Calculated properties

NiSc (Pm-3m), -3% biaxial strain in the (001) plane by PBEsol => cell volume per atom 15 Å³ per atom; vs expt.: unstrained NiSc (Pm-3m): volume 15.94 Å³/atom (diffraction)
Cr3Si-type Mo3Pt, +1% biaxial strain in the (111) plane by PBE => cell volume per atom 16 Å³ per atom; vs expt.: unstrained Mo3Pt (Pm-3n): volume 15.50 Å³/atom (diffraction)
W2SSe3 (P3m1), +1.5% uniaxial strain along [1-100] by GFN1-xTB (tight binding) => cell volume per atom 19 Å³ per atom
AuSbAsI (R3m) by PBEsol => cell volume per atom 26 Å³ per atom
InAlPAs (Pm) by PET-OMAD-S+D3(BJ) (machine-learned potential) => cell volume per atom 23 Å³ per atom
ZrSnS2Se2 (C2), -3% uniaxial strain along [010] by PBE => cell volume per atom 33 Å³ per atom
InGa4AlN6 (P3m1) by MACE-MPA-0 (machine-learned potential) => cell volume per atom 12 Å³ per atom
In4AlP5 (Imm2) by GFN1-xTB (tight binding) => cell volume per atom 25 Å³ per atom
IF3 (Cmc21) by rev-vdW-DF2 => cell volume per atom 18 Å³ per atom
TiMo (R-3m), at 1.5 GPa by PBEsol => cell volume per atom 16 Å³ per atom
NbBGe2 (R3m), at 10 GPa by PBEsol => cell volume per atom 14 Å³ per atom
KTO (Pm-3m) by PBE => cell volume per atom 13 Å³ per atom; vs expt.: volume 12.69 Å³/atom (298 K, diffraction)
ZrNb2N3 (P-3m1), at 2 GPa by PET-MAD-S 1.6 (machine-learned potential) => cell volume per atom 11 Å³ per atom
BWO (Cmce), +2% uniaxial strain along [001] by PBEsol => cell volume per atom 13 Å³ per atom; vs expt.: unstrained Bi2WO6 (Pca21): volume 13.55 Å³/atom (diffraction)
γ-tellurium dioxide, +2% biaxial strain in the (100) plane by PBE => cell volume per atom 17 Å³ per atom; vs expt.: unstrained TeO2 (P212121): volume 15.23 Å³/atom (diffraction)
VMoN2 (P-3m1) by PBE => cell volume per atom 9 Å³ per atom
ZrWS3Se (P3m1) by rev-vdW-DF2 => cell volume per atom 21 Å³ per atom
Al3PAs2 (P3m1) by GFN1-xTB (tight binding) => cell volume per atom 22 Å³ per atom
WMoP2As2 (Cm), +2% uniaxial strain along [001] by PET-MAD-S 1.6 (machine-learned potential) => cell volume per atom 16 Å³ per atom
zinc metastannate (R32), at 5 GPa by PBE => cell volume per atom 12 Å³ per atom
SnSi3 (P-4m2), +1% biaxial strain in the (110) plane by PBE => cell volume per atom 24 Å³ per atom
Ge7Si5 (C2) by r2SCAN => cell volume per atom 22 Å³ per atom
TaRu (R-3m) by r2SCAN => cell volume per atom 16 Å³ per atom; vs expt.: TaRu (P4/mmm): volume 15.37 Å³/atom (diffraction)
rock-salt yttrium arsenide (Fm-3m), at 4.5 GPa by PBEsol => cell volume per atom 23 Å³ per atom; vs expt.: YAs (Fm-3m) at ambient pressure: volume 24.21 Å³/atom (diffraction)